First-principles data

In the lab, InTe (tetragonal, I4/mcm) shows a density of 6.29 g/cm³. At the r²SCAN+rVV10 level, InTe (space group P6_3/mmc) shows a density of 5.60 g/cm³, an energy above competing phases of -40 meV/atom and a cohesive energy of 3.01 eV/atom.

According to r2SCAN, Ga16Os6Lu6Si (space group R3m) has a volume of 17.3 Å³/atom.

According to r2SCAN, the (310) surface of TiZr3O (space group Pm-3m) has a surface energy of 1.88 J/m2.

According to r2SCAN, Ta2CrBa2KO9 (space group P-3m1) has a formation energy of -3.06 eV/atom.

At the r²SCAN+U level, Cs4Mo4TeO32S7 (space group P3) shows a formation energy of -1.80 eV/atom.

At the r2SCAN level, In2Mg9O12 (space group P-3m1) shows a density of 4.48 g/cm³, an energy above competing phases of 51 meV/atom and a cohesive energy of 5.04 eV/atom.

At the r²SCAN+rVV10 level, Bi2InZnCs2 (space group Ibam) shows a surface energy of the lowest termination of the easiest face of 0.16 J/m² and a work function of the lowest termination of the easiest face of 1.41 eV.

According to PBE0, TaCrO4 (space group I4_1md) has a formation energy of -2.73 eV/atom.

Measurements on MgGeO3 (C2/c) find a volume of 10.88 Å³/atom (293 K, diffraction). According to r²SCAN+rVV10, clinopyroxene MgGeO3 has a volume of 10.8 Å³/atom.

At the HSEsol level, Al16PdPb7Se16S16 (space group C2) shows a volume of 23.9 Å³/atom.

According to PET-MAD, by classical dynamics, Cu2S (space group Cmcm) (element: Cu, temperature: 600, vacancies: 0) has a log10 of Cu's tracer diffusion coefficient (or its upper limit) at 600 K in the perfect crystal, in dynamics under a universal potential of -4.98 cm²/s and an activation energy of Cu's diffusion in the perfect crystal, in dynamics under a universal potential of 0.19 eV.

At the r2SCAN level, the (010) surface of Zr2Si3S (space group Cmcm) shows a surface energy of 0.48 J/m2.

At the r2SCAN level, the (001) surface of GaTa9CsTe4 (space group P4/mmm) shows a work function of 1.11 eV.

At the r2SCAN level, Nb2MnFe2Si (space group Cmcm) shows a formation energy of -0.36 eV/atom.

According to r2SCAN, Ru3PtZn2O12 (space group Cmmm) has a calculated band gap of 0.00 eV.

According to derived from HSE06, and from the study of self-trapping (r²SCAN, with the carrier's self-interaction removed), with any spin-orbit correction, BaSr2O6 (space group P-1) has a calculated band gap, with any spin-orbit shift, less the depth of the self-trapped hole's level of 1.99 eV.